DFT results

trigonal Hf$_3$TiBi$_2$P$_2$ (hafnium titanium bismuth phosphide) (P3m1) / r2SCAN meta-GGA / E$_f$ -0.90 eV per atom
AuCl (I41/amd), +1.5% biaxial strain in the (001) plane / r2SCAN meta-GGA / strain energy 0.632 meV atom⁻¹ / average of the two in-plane principal stresses (tension taken as positive) 0.348 GPa
tetragonal MgInAlTe$_4$ (magnesium indium aluminum telluride) (I-4), uniaxially strained by +2% along [100], zero transverse strain / DFT (PBEsol) / minimum optical phonon frequency ω$_{min}$ at the Γ point (imaginary modes negative) 51.44 cm-1 / average high-frequency dielectric constant 8.338 / isotropically averaged refractive index n(λ → ∞) 2.888
trigonal intermetallic TiNbNi$_2$Zn$_2$ (P-3m1), at 5 GPa / rVV10 / average volume per atom 13.6 Å3/atom
hexagonal BN, strained +3% in shear between [1-100] and [0001] / GFN1-xTB (tight binding) / minimum optical phonon frequency ω$_{min}$ at the Γ point (imaginary modes negative) 11.18 cm-1
LiS (P-6m2) / HSE06 hybrid DFT / average volume per atom 16.9 Å3/atom
orthorhombic TaSi (tantalum silicide) (Cmcm) / r2SCAN meta-GGA (remark: without LO-TO splitting) / highest-frequency Γ mode without LO–TO splitting 468 cm-1
monoclinic Ba$_2$AlGa$_3$Se$_8$ (barium aluminum gallium selenide) (Pm) / r2SCAN meta-GGA / volumetric mass density 4.616 g/cm^3 / mean nearest-neighbour distance 2.545 Å / cell length a 6.276 Å / lattice constant b 11.47 Å / c-axis length 6.512 Å / lattice parameter β (conventional cell) 118.8 °
trigonal PdTe$_2$ (palladium telluride) (P-3m1), uniaxial [11-20] strain of +1% / rev-vdW-DF2 (remark: without LO-TO splitting) / highest-frequency Γ mode without LO–TO splitting 178 cm-1
CdBe5S5Se (P3m1) / HSE06 hybrid DFT / theoretical band gap E$_g$ 2.86 eV
tetragonal intermetallic CoNiSn$_4$ (P4/mmm) / SevenNet-0 (machine-learned potential) (remark: without LO-TO splitting) / highest-frequency Γ mode without LO–TO splitting 148 cm-1
antiperovskite La$_3$AlC / DFT-LDA / average volume per atom 26.4 Å3/atom
tetragonal ordered Ba$_2$Sb$_{0.5}$As$_{0.5}$ (P4/mmm) / HSE06 hybrid DFT (remark: without LO-TO splitting) / highest-frequency Γ mode without LO–TO splitting 124 cm-1
hexagonal AlB$_2$N$_3$ (P6$_3$mc) / DFT (PBEsol) (remark: without LO-TO splitting) / highest-frequency Γ mode without LO–TO splitting 1237 cm-1
orthorhombic ZrMo$_2$O$_8$ / DFT (PBEsol) / average volume per atom 18.0 Å3/atom [experimental value: volume = 17.87 Å³/atom (diffraction)]
tetragonal KClF (I4/mmm) / r2SCAN meta-GGA / average volume per atom 21.8 Å3/atom
orthorhombic TiSi$_2$C$_3$ (Imm2) / SevenNet-0 (machine-learned potential) / arithmetic mean of the Voigt and Reuss shear moduli 76.26 GPa / E$_{Hill}$ 203.1 GPa / polycrystalline Poisson's ratio ν (Hill average) 0.332 / speed of sound (longitudinal, polycrystalline) 9.390 km/s / v$_t$ (polycrystal) 4.713 km/s / Θ$_D$ (elastic) 701.5 K
orthorhombic In$_3$SbSeS (Cmcm) / WC / D(E) averaged from about 0.4 eV below to about 0.4 eV above E$_F$ 0.328 states/eV per atom
tetragonal ordered Cd$_{0.5}$Hg$_{0.5}$S (P-4m2), superlattice with a 1 + 1 repeat / DFT (PBEsol) / orientation-averaged phonon thermal conductivity at 300 K 2.317 W/m-K / lattice thermal conductivity perpendicular to the c axis at 300 K 2.549 W/m-K / κ$_{ph}$ ∥ c at 300 K 1.851 W/m-K / average κ$_L$ at 300 K (isotopically pure) 2.343 W/m-K
scheelite-type CaWO$_4$, +1.5% (001) biaxial strain / r2SCAN meta-GGA (remark: without LO-TO splitting) / highest-frequency Γ mode without LO–TO splitting 920 cm-1 [experimental value: unstrained CaWO4 (scheelite, I41/a): highest zone-centre phonon = 912 cm⁻¹ (single crystal, Raman, Ag mode)]
tetragonal intermetallic ZrVAu (P4/nmm), at 2.5 GPa / DFT-LDA / theoretical band gap E$_g$ 0.00 eV
tetragonal intermetallic ZnPdCuSn (I-4m2) / MACE-MPA-0 (machine-learned potential) / average volume per atom 15.8 Å3/atom
tetragonal intermetallic LaAuGa$_6$ (P4/mmm), at 10 GPa / HSE06 hybrid DFT (remark: without LO-TO splitting) / highest-frequency Γ mode without LO–TO splitting 295 cm-1
trigonal CsCaSbBr$_6$ (P312) / DFT-LDA / C$_{13}$ 9.87 GPa / C$_{33}$ 5.41 GPa / C$_{44}$ 6.52 GPa / polycrystalline Poisson's ratio ν (Hill average) 0.349 / speed of sound (longitudinal, polycrystalline) 1.833 km/s / v$_t$ (polycrystal) 0.883 km/s